Simulation summary

According to r2SCAN+D3(BJ), TiSn3SSe7 [P3m1] (+0.75% biaxial strain in the (0001) plane) has an atomic volume of 25 Å3/atom.
At the r²SCAN level, ordered Ga0.5Al0.5N [P3m1] (P3m1 order with 50% unlike pairs) shows an atomic volume of 11 Å3/atom.
At the PET-MAD-S 1.6 (machine-learned potential) level, InCuAg2 [P3m1] (at 4 GPa) shows an atomic volume of 17 Å3/atom.
Measurements on FePd (P4/mmm) find an ordered moment of 3.01 μB (for Fe, extrapolated from room temperature to 0 K, by neutron diffraction). According to r²SCAN, iron palladium (FePd) [R-3m] has a D(E) averaged from about 0.2 eV below to about 0.2 eV above EF of 0.832 states/eV per atom, an average Fermi velocity of 4.082 10⁵ m/s, a spin polarization near the Fermi level of -69.07 % and a max. atomic spin moment ms of 3.106 Bohr magnetons.
According to PBEsol+D3(BJ), SnCd2Se3S [Cm] (+3.6% uniaxial strain along [001], other dimensions held) has a calculated bandgap of 1.2 eV.
At the r²SCAN level, Ir3PdGe2 [P-6m2] shows an atomic volume of 14 Å3/atom.
At the GGA-PBEsol level, URh2Si2 [P4/nmm] shows an elastic constant C12 of 143.7 GPa, an elastic constant C13 of 157.5 GPa, an elastic constant C33 of 279.5 GPa, an elastic constant C44 of 64.25 GPa, a νH of 0.354 and a longitudinal wave velocity of the polycrystalline aggregate of 5.116 km/s.
At the HSE level, ZnMgPbSe3 [P3m1] shows an atomic volume of 29 Å3/atom.